B3PW91 run on chalcopyrite ZnSnAs2 in I-42d, at 2 GPa finished: calculated smallest valence-to-conduction band gap at the same k-point = 1.042 eV; vs experiment: ZnSnAs2 (I-42d) at ambient pressure: band gap 0.59 eV (single crystal)
PBE0-1/3 run on Ba₄SiGeO₈ in Pmn2₁ finished: calculated smallest valence-to-conduction band gap at the same k-point = 7.684 eV
SOGGA11 run on Cs₃F₂Br in P3̄m1 finished: calculated smallest valence-to-conduction band gap at the same k-point = 5.874 eV
DFT (r2SCAN) run on strontium pyrophosphate (Sr₂P₂O₇) in C2/m, +1.12% shear strain between [001] and [010] finished: calculated smallest valence-to-conduction band gap at the same k-point = 5.823 eV
DFT (r2SCAN) run on GaAl₆Sb₄As₃ in R3m finished: calculated smallest valence-to-conduction band gap at the same k-point = 0.713 eV
DFT (PBEsol) run on CsInS2 in I-4m2 finished: calculated smallest valence-to-conduction band gap at the same k-point = 1.687 eV
DFT (r2SCAN) run on Tl2H2I3Br in Fmm2, -0.5% biaxial strain in the (001) plane finished: calculated smallest valence-to-conduction band gap at the same k-point = 2.309 eV
hybrid DFT (HSE06) run on MgZn₂S₃ (magnesium zinc sulfide) in P3m1, +0.5% biaxial strain in the (0001) plane finished: calculated smallest valence-to-conduction band gap at the same k-point = 3.401 eV
hybrid DFT (HSE06) run on Mg₂SeTe in R3̄m finished: calculated smallest valence-to-conduction band gap at the same k-point = 2.089 eV, mh* (harmonic average over directions) = 0.321 m0, polycrystalline shear modulus in the Voigt-Reuss-Hill approximation = 38.09 GPa, Hill Young's modulus EH = 93.73 GPa, stiffness matrix element C11 = 108.8 GPa, stiffness matrix element C12 = 32.88 GPa
LMBJ run on Sr3Al2As4 in C2/c, at 1.5 GPa finished: calculated smallest valence-to-conduction band gap at the same k-point = 1.699 eV
ωB97X run on NaSnP (sodium tin phosphide) in P3m1 finished: calculated smallest valence-to-conduction band gap at the same k-point = 6.315 eV
MGGAC run on 6H-silicon carbide, +2.4% biaxial strain in the (0001) plane, other dimensions held finished: calculated smallest valence-to-conduction band gap at the same k-point = 3.883 eV; vs experiment: unstrained SiC (cubic, F-43m): smallest direct gap 6.0 eV (300 K)
SOGGA11 run on B3N2P in Imm2, +2.4% biaxial strain in the (100) plane (remark: doubtful: the gap is so narrow that the bands may be crossed or inverted) finished: calculated smallest valence-to-conduction band gap at the same k-point = 0.041 eV
DFT-LDA run on KMg4PAs2 in P4/mmm finished: calculated smallest valence-to-conduction band gap at the same k-point = 1.104 eV
TASK run on LAO (LaAlO₃) in P2₁/m finished: calculated smallest valence-to-conduction band gap at the same k-point = 6.265 eV; vs experiment: LaAlO3 (perovskite, R-3c): band gap 5.6 eV
hybrid DFT (HSE06) run on sodium gallate (NaGaO₂) in I4̄2d finished: calculated smallest valence-to-conduction band gap at the same k-point = 4.494 eV
rVV10 run on Sn₂OBr₂ in C2/m finished: calculated smallest valence-to-conduction band gap at the same k-point = 2.120 eV
r2SCAN+SOC run on Sc₄In₃N₇ (scandium indium nitride) in R3m, -4.5% uniaxial strain along [0001] finished: calculated smallest valence-to-conduction band gap at the same k-point = 1.933 eV
MN15 run on YMoN₃ (yttrium molybdenum nitride) in Ama2, +1.5% biaxial strain in the (010) plane, other dimensions held finished: calculated smallest valence-to-conduction band gap at the same k-point = 3.965 eV
DFT (PBEsol) run on K₂HgSnSe₄ (potassium mercury tin selenide) in I4̄2m, -3% biaxial strain in the (001) plane finished: calculated smallest valence-to-conduction band gap at the same k-point = 1.468 eV
GLLB-SC run on 10H-zinc sulphide, -0.75% biaxial strain in the (11-20) plane finished: calculated smallest valence-to-conduction band gap at the same k-point = 3.686 eV; vs experiment: unstrained ZnS (cubic, F-43m): band gap 3.8 eV (single crystal)
HSE06+D3(BJ) run on Sr₂H₄SeS₃ in Cm, -3% uniaxial strain along [001], other dimensions held finished: calculated smallest valence-to-conduction band gap at the same k-point = 4.370 eV, ΔE vs. the undeformed cell = 2.351 meV/atom, longitudinal stress in uniaxial tension (+) or compression (−) = -1.185 GPa
TASK run on K₂Sr₂AsP in P4̄m2 finished: calculated smallest valence-to-conduction band gap at the same k-point = 2.646 eV
LDA (VWN) run on InGaP₂ (indium gallium phosphide) in Cmmm (remark: doubtful: the result may owe much to the strain of another method's geometry) finished: calculated smallest valence-to-conduction band gap at the same k-point = 0.784 eV; vs experiment: InGaP2 (alloy, F-43m): band gap 1.9 eV (295 K)
DFT-LDA run on InSiP in R3m finished: calculated smallest valence-to-conduction band gap at the same k-point = 0.686 eV
HISS run on BaAg₂SiSe₄ in I4̄2m finished: calculated smallest valence-to-conduction band gap at the same k-point = 2.279 eV, mh* (harmonic average over directions) = 0.420 m0, polycrystalline shear modulus in the Voigt-Reuss-Hill approximation = 16.36 GPa, Hill Young's modulus EH = 43.79 GPa, stiffness matrix element C11 = 73.10 GPa, stiffness matrix element C12 = 52.08 GPa
optB88-vdW run on In₃Ga₃P₄As₂ in P3m1 finished: calculated smallest valence-to-conduction band gap at the same k-point = 0.175 eV
HSE06+D3 run on krypton (Kr) in P6₃/mmc finished: calculated smallest valence-to-conduction band gap at the same k-point = 8.645 eV; vs experiment: Kr (Fm-3m): band gap 11.59 eV
DD-PBE0 run on Bi2In2S5O in P1, -0.75% biaxial strain in the (010) plane finished: calculated smallest valence-to-conduction band gap at the same k-point = 2.311 eV
M08-HX run on Cd4Hg2STe5 in P3m1, -1% biaxial strain in the (0001) plane finished: calculated smallest valence-to-conduction band gap at the same k-point = 2.432 eV
DD-RSH-CAM run on Y2O2Se in P-3m1, +3.6% biaxial strain in the (0001) plane, other dimensions held finished: calculated smallest valence-to-conduction band gap at the same k-point = 3.846 eV
hybrid DFT (HSE06) run on chalcopyrite copper gallium diselenide finished: calculated smallest valence-to-conduction band gap at the same k-point = 1.351 eV; vs experiment: band gap 1.7 eV (chalcopyrite, direct)